[DFT (PBE)] monoclinic CuCd2GaTe4 (Cm, No. 8): volume = 32 Å³/atom
[DFT (PBEsol)] orthorhombic CrNbS4 (Cmmm, No. 65): volume = 18 Å³/atom
[Tersoff (force field)] 2H-SiC (P63mc), started as wurtzite: volume = 10 Å³/atom; vs lab value: volume 10.34 Å³/atom (diffraction)
[EAM (force field)] hexagonal close-packed Ru, under biaxial strain of +1.5% in the (10-10) plane: volume = 14 Å³/atom; vs lab value: unstrained Ru (P63/mmc): volume 13.55 Å³/atom (diffraction)
[DFT (PBEsol)] orthorhombic CoNiGe2 (Pmn2_1, No. 31): volume = 13 Å³/atom
[PET-OMat-S (machine-learned potential)] monoclinic Hf2ZrGeO8 (P2, No. 3): volume = 13 Å³/atom
[DFT-LDA] tetragonal GePb2 (I-4m2, No. 119): volume = 32 Å³/atom
[DFT-LDA] orthorhombic SnGeTe2 (Pmn2_1, No. 31), at 4 GPa: volume = 26 Å³/atom
[CHGNet 0.3.0 (machine-learned potential)] Ta2O5 (Cmmm): volume = 14 Å³/atom; vs lab value: Ta2O5 (Pmmm): volume 12.73 Å³/atom (diffraction)
[CHGNet 0.3.0 (machine-learned potential)] monoclinic SiGe5N8 (Pm, No. 6), under biaxial strain of -1.2% in the (001) plane: volume = 12 Å³/atom
[DFT (PBEsol)] layered perovskite Sr2MoO4 (I4/mmm, No. 139), [110] axis strained uniaxially by +2.4%: volume = 14 Å³/atom
[DFT (PBE)] tetragonal NbAlN (P4/nmm, No. 129): volume = 13 Å³/atom
[DFT (PBEsol)] tetragonal Fe4CoPt5 (P4/mmm, No. 123): volume = 13 Å³/atom
[DFT-LDA] tetragonal CaCu2O2 (I4_1/amd, No. 141): volume = 12 Å³/atom
[PET-OMAD-S (machine-learned potential)] trigonal Sn4Ge7Si (P3m1, No. 156): volume = 26 Å³/atom
[rev-vdW-DF2] rhombohedral Ag2TaNbO6 (R3, No. 146), under biaxial strain of -1% in the (0001) plane: volume = 12 Å³/atom
[DFT (PBEsol)] hexagonal Zn4Ga2O7 (P6_3/mmc, No. 194): volume = 11 Å³/atom
[optB88-vdW] A15 Nb3Ge (Pm-3n, No. 223): volume = 17 Å³/atom; vs lab value: volume 17.25 Å³/atom (diffraction)
[DFT-LDA] tetragonal TaNbN2 (P4/mmm, No. 123): volume = 10 Å³/atom
[DFT (PBEsol)] Zn (Fmmm): volume = 15 Å³/atom; vs lab value: Zn (P63/mmc): volume 15.21 Å³/atom (diffraction)
[r²SCAN+rVV10] trigonal Ga5InN6 (P3m1, No. 156), under biaxial strain of -0.5% in the (0001) plane: volume = 12 Å³/atom
[rVV10] rock-salt TaC: volume = 11 Å³/atom; vs lab value: volume 11.04 Å³/atom (diffraction)
[PET-MAD-S 1.6 (machine-learned potential)] SnSi2O6 (C2), +0.8% biaxial strain in the (001) plane: volume = 14 Å³/atom
[r2SCAN meta-GGA] double perovskite Ba2ZnMoO6: volume = 13 Å³/atom
[PBE+D3(BJ)] rock-salt CaO (Fm-3m), at 9 GPa: volume = 13 Å³/atom; vs lab value: CaO (Fm-3m) at ambient pressure: volume 13.95 Å³/atom (298 K, diffraction)
[GFN1-xTB (tight binding)] trigonal NbWSSe3 (P3m1, No. 156), under biaxial strain of +3% in the (0001) plane: volume = 19 Å³/atom
[optB88-vdW] monoclinic W3MoS2Se6 (Pm, No. 6): volume = 21 Å³/atom
[EAM (force field)] FeCoPtNi (Pmmm): volume = 12 Å³/atom
[DFT (PBE)] monoclinic Ni4B3: volume = 9 Å³/atom; vs lab value: volume 8.52 Å³/atom (diffraction)
[DFT (PBE)] orthorhombic Li2PdO2 (Immm, No. 71), under biaxial strain of +3% in the (100) plane: volume = 11 Å³/atom; vs lab value: unstrained Li2PdO2 (Immm): volume 10.41 Å³/atom (diffraction)
[DFT-LDA] matlockite (PbFCl) (P4/nmm): volume = 19 Å³/atom; vs lab value: volume 20.31 Å³/atom (diffraction)
[PBE+U] triclinic Ba5ZrV4O15 (P1, No. 1): volume = 13 Å³/atom